We ran PBE on orthorhombic ordered YAlGe0.5Si0.5 [Amm2, #38] (remark: doubtful: it includes the strain energy of another functional's geometry) and found that its formation enthalpy is -0.67 eV atom⁻¹.

We ran PBE+D3 on Cl substituting for S (4-fold site) in PbSbS2Br [C2/m] (1 in 12) (remark: doubtful: it includes the strain energy of another functional's geometry) and found that its ΔE_sub is -0.16 eV.

When the (001) surface of galena (PbS) [Fm-3m] (12.0 Å film) is calculated with PBEsol, the CBM depth below vacuum is 3.33 eV. In the lab, PbS (Fm-3m) shows an electron affinity of 4.6 eV (300 K).

We ran PET-MAD-S 1.6 (machine-learned potential) on Ti4MoN5 [C2/m] and found that its shear modulus (VRH average) is 128.3 GPa and its Hill Young's modulus EH is 332.9 GPa.

When a neutral vacant sulfur site (VS) (site 4 of 4) in trigonal MoSSe [P3m1, #156] (supercell size: 36 atoms) is calculated with GFN1-xTB (tight binding) (remark: doubtful: it relaxed to a cell whose proportions differ from the given one's by over 8%), the calculated width of the largest electronic gap close to EF is 0.202 eV and the calculated E_gap (HOMO-LUMO) is 0.202 eV. In experiments on MoSSe (P3m1), the band gap is 1.96 eV (film, 1 layer, 13 K, scanning tunnelling spectroscopy).

We ran PBE on triclinic MgSn3Ge2Si2N8 [P1, #1] and found that its volume is 13.3 Å³ per atom.

We ran r2SCAN on the (001) surface of rutile VO2 [P42/mnm] (5.6 Å film) and found that its DOS within ~0.2 eV of EF is 0.384 states/eV per atom, its spin polarization around the Fermi energy is 100 % and its highest spin moment of any atom is 1.142 μB.

When the (100) facet of tetragonal Ga3As2Sb [I-4m2, #119] (10.3 Å slab) is calculated with PBEsol, the mean NN distance is 2.488 angstrom, the film thickness t from the outermost nuclear positions is 9.031 angstrom and the shortest interatomic distance is 2.433 angstrom.

When the (0001) facet of beta-germanium(IV) nitride [P63/m, #176] (7.8 Å slab) is calculated with r2SCAN (remark: doubtful: it includes the strain energy of another functional's geometry), the surface energy γ is 2.26 J/m².

We ran PBE0@PBE on tetragonal AlBN2 [P-4m2, #115] and found that its calculated band gap is 5.07 eV.

When FeB-type titanium monosilicide is calculated with r2SCAN, the DOS within ~0.4 eV of EF is 0.379 states/eV per atom.

We ran MACE-MPA-0 (machine-learned potential) on a neutral vacant silicon site (VSi) (next to 4 Si) in cubic ordered Sn0.125Si0.875 [P-43m, #215] (Sn-rich case, periodic cell with 32 atoms) and found that its defect formation enthalpy ΔHf is 2.16 eV.

When the (0001) facet of corundum-type indium(III) oxide (4.9 Å slab) is calculated with revPBE, the ionisation energy is 5.62 eV. Experiment gives In2O3 (Ia-3) an ionisation energy of 8.15 eV.

We ran PBEsol on a neutral phosphorus-on-indium antisite defect (PIn) (next to 6 P) in rhombohedral ordered InP0.75As0.25 [R-3m, #166] (32 atoms per supercell, pure elements as reference) and found that its defect formation enthalpy ΔHf is 0.51 eV.

When phosphorus incorporated on the germanium sublattice (PGe) (next to 1 Ge and 3 Si) in rhombohedral ordered Ge0.75Si0.25 [R3m, #160] (1 out of 21) is calculated with revPBE (remark: doubtful: it includes the strain energy of another functional's geometry), the ΔE_sub is 0.62 eV.

We ran optB88-vdW on a film with its surfaces parallel to the (11-20) planes of tungsten phosphide (thickness ≈ 10 Å) and found that its calculated band gap is 0.00 eV.

When the (11-20) facet of wurtzite zinc telluride (6.4 Å slab) is calculated with LDA, the ionisation energy is 5.67 eV. When ZnTe (F-43m) is measured, the ionisation energy is 5.79 eV.

We ran PBE0@PBE on the (100) facet of orthorhombic hafnia [Pca21, #29] (10.5 Å slab) and found that its calculated band gap is 6.67 eV. Experiment gives HfO2 (phase not stated) a band gap of 6.0 eV (gate oxide).

We ran rSCAN on the (110) facet of rock-salt potassium chloride [Fm-3m, #225] (6.6 Å slab) and found that its CBM depth below vacuum is 1.12 eV. As measured, KCl (Fm-3m) has an electron affinity of 0.413 eV.

When monoclinic ordered Zr0.5Ti0.5S2 [P21/m, #11] is calculated with r2SCAN (remark: doubtful: it includes the strain energy of another functional's geometry), the formation enthalpy is -1.54 eV atom⁻¹.

We ran PBEsol on the (010) facet of orthorhombic tantala [Cmmm, #65] (19.7 Å slab) and found that its CBM depth below vacuum is 4.80 eV. In experiments on Ta2O5 (phase not stated), the electron affinity is 3.2 eV.

When a neutral vacant vanadium site (Va_V) (site 1 of 2) in orthorhombic ordered Hf0.5Ti0.5VO4 [Cmm2, #35] (supercell size: 24 atoms) is calculated with PBEsol, the DOS within ~0.4 eV of EF is 0.344 states/eV per atom and the cell spin magnetic moment is 0.018 μB.

We ran HSE06@PBE on the (010) facet of M'-type yttrium tantalate (16.3 Å slab) and found that its calculated band gap is 6.04 eV. As measured, YTaO4 (P2/c) has an optical gap of 5.1 eV (at an unstated temperature, from absorption and luminescence, on a powder).

When Sr3CaZn2W2O12 [P1] is calculated with PET-OMAD-S (machine-learned potential), the volume is 12.2 Å³ per atom.

When the (11-20) surface of Sn2GeSi [P3m1] (8.6 Å film, hydrogen-capped) is calculated with PBEsol, the ionisation energy is 4.49 eV.

When triclinic ordered LiAl0.25Ga0.75O2 [P1, #1] is calculated with SevenNet-l3i5 (machine-learned potential), the formation enthalpy is -2.21 eV atom⁻¹.

When a neutral vacant indium site (VIn) (site 2 of 3) in triclinic ordered In0.5Al0.5As [P1, #1] (supercell size: 24 atoms) is calculated with LDA, the calculated width of the largest electronic gap close to EF is 0.443 eV and the calculated E_gap (HOMO-LUMO) is 0.000 eV.

When a neutral arsenic-on-bismuth antisite defect (AsBi) in tetragonal Ga2AsBi [P-4m2, #115] (32 atoms per supercell, pure elements as reference) is calculated with MACE-MPA-0 (machine-learned potential), the defect formation enthalpy ΔHf is -0.58 eV.

When CsRbLiInCl6 [R3m] is calculated with r2SCAN, the formation enthalpy is -1.93 eV atom⁻¹.

When a neutral vacant gallium site (VGa) in monoclinic ordered AgIn0.5Ga0.5O2 [P2/m, #10] (supercell size: 32 atoms) is calculated with PBEsol, the mean outward NN displacement Δr around the defect is 0.325 angstrom and the displacement d_max of the most displaced host atom is 0.381 angstrom.

When a film with its surfaces parallel to the (110) planes of NbRh (thickness ~8 Å, Co replacing the outermost Rh atoms) is calculated with PBEsol (remark: doubtful), the magnetic moment per atom is 0.16 μB per atom.

When the (100) surface of Ga2AlNP2 [Imm2] (3.6 Å film) is calculated with PET-MAD-S 1.6 (machine-learned potential), the surface energy γ is 0.72 J/m².